{"formula": "Br₂Cl₃Tl₅", "sg": "C2/m", "xc": "DFT (r2SCAN)", "direction-averaged hole mass m_h (harmonic mean) [m_e]": 0.532}
{"formula": "Ge₂I₆Mg", "sg": "C2/m", "xc": "rSCAN", "direction-averaged hole mass m_h (harmonic mean) [m_e]": 0.910}
{"formula": "In4Se3S", "case": "sheet", "xc": "rSCAN", "remark": "doubtful", "direction-averaged hole mass m_h (harmonic mean) [m_e]": 3.849}
{"formula": "V2CdBr6", "sg": "C2/m", "xc": "rev-vdW-DF2", "remark": "doubtful", "direction-averaged hole mass m_h (harmonic mean) [m_e]": 4.500}
{"formula": "AgAsNa₂S₄", "sg": "I4̄", "xc": "r2SCAN+rVV10", "direction-averaged hole mass m_h (harmonic mean) [m_e]": 1.180}
{"formula": "GeP₄SiZn₂", "sg": "I4̄", "xc": "DFT (LDA)", "direction-averaged hole mass m_h (harmonic mean) [m_e]": 0.268, "Hill shear modulus [GPa]": 57.23, "Young's modulus (Voigt–Reuss–Hill average) [GPa]": 142.5, "highest Γ-point phonon frequency of the simulation cell [cm⁻¹]": 476.7, "ΔE_mix vs. I4̄2d ZnSiP₂ and I4̄2d ZnGeP₂ [meV per atom]": 0.027, "Hill-averaged Poisson ratio": 0.245}
{"formula": "zinc diphosphide", "sg": "Pna2₁", "xc": "DFT (PBEsol)", "direction-averaged hole mass m_h (harmonic mean) [m_e]": 0.385, "median photon energy of the optical transitions [eV]": 4.279, "experiment": "ZnP2 (P21/c): hole mass 4.27 m_e (along a, exciton reflectivity and transmission spectra)"}
{"formula": "GaNaSe₂", "sg": "I4̄2d", "xc": "DFT (PBEsol)", "direction-averaged hole mass m_h (harmonic mean) [m_e]": 0.454, "C11 [GPa]": 63.82, "C12 [GPa]": 26.03, "C13 [GPa]": 26.21, "C33 [GPa]": 24.15, "C44 [GPa]": 16.06}